## KCuS [P6_3/mmc]
HSE06 results
calculated electronic band gap: 1.7 eV

## Mg3Au2Al5 [P21/m]
r²SCAN results
calculated electronic band gap: 0.0 eV

## NaSbO3 [Ima2]
DD-RSH-CAM with spin-orbit coupling results
calculated electronic band gap: 6.1 eV
experiment: NaSbO3 (ilmenite, R-3): band gap 3.6 eV

## Ti2Fe4GeSb [P4/mmm]
r²SCAN results
calculated electronic band gap: 0.0 eV

## SrMnRuO5 [C2]
HSE06 results
calculated electronic band gap: 2.1 eV

## MgBe2N2 [P-3m1]
r²SCAN results
calculated electronic band gap: 4.8 eV

## Be3WN4 [Pmc21]
HSE06 results
calculated electronic band gap: 1.2 eV

## Nb9O21(AsO4) [I-4]
HSE06 results
calculated electronic band gap: 3.7 eV

## BiSc2Se5 [C2/m]
r²SCAN+rVV10 results
calculated electronic band gap: 1.1 eV

## K3TiMn2As3S [Cm]
HSE06 results
calculated electronic band gap: 1.6 eV

## NaTi2Ge2NOF18 [P1]
GW (G₀W₀@r²SCAN) results
calculated electronic band gap: 7.7 eV

## K2[B(OH)3](C4H2O4) [P2_12_12_1]
HSE06 results
calculated electronic band gap: 5.3 eV

## Sr2Fe3PoO6 [Fmm2]
r²SCAN results
calculated electronic band gap: 1.6 eV

## Cs9(CN)2I7 [C2/m]
HSE06 results
calculated electronic band gap: 5.1 eV

## Sb2Te2S [Pnma]
vdW-DF3-opt2 results
calculated electronic band gap: 0.5 eV

## Y2RuO6 [P2/c]
r²SCAN+rVV10 results
calculated electronic band gap: 0.7 eV

## ScCuGe [F-43m]
HSE06 results
calculated electronic band gap: 0.0 eV

## Li3InP2 [I-42d]
r²SCAN results
calculated electronic band gap: 1.8 eV
experiment: Li3InP2 (I41/acd): band gap 1.99 eV (powder, UV-Vis reflectance)

## Ni6PtGa [P4/mmm]
PBEsol results
calculated electronic band gap: 0.0 eV

## Hg3P2I2 [R-3m]
r²SCAN+rVV10 results
calculated electronic band gap: 1.4 eV

## FeAl2B2 [P4/mbm]
PBEsol results
calculated electronic band gap: 0.0 eV

## CuZnNiO3 [P-1]
r²SCAN+U results
calculated electronic band gap: 0.5 eV

## HgCdO2 [C2/m]
r²SCAN+rVV10 results
calculated electronic band gap: 1.1 eV

## CuNiGa2S4 [Pc]
r²SCAN+rVV10 results
calculated electronic band gap: 0.0 eV

## K2TaTcO5F [Cmmm]
HSE06 results
calculated electronic band gap: 2.2 eV

## Ca3MgFe4Sn12 [P4_2/mmc]
r²SCAN results
calculated electronic band gap: 0.0 eV

## GaNbO2 [P63/mmc]
r²SCAN results
calculated electronic band gap: 0.0 eV

## CsMnIrH6 [P312]
r²SCAN results
calculated electronic band gap: 2.3 eV

## Cd2AlAsS2 [R3m]
HSE06 results
calculated electronic band gap: 0.0 eV

## Ca2SCl2 [R-3m]
HSE06 results
calculated electronic band gap: 4.9 eV

## Cs5Bi3Br10F4 [Fm-3m]
HSEsol results
calculated electronic band gap: 2.2 eV

## CdTh5Se4 [I4/m]
HSE06 results
calculated electronic band gap: 0.0 eV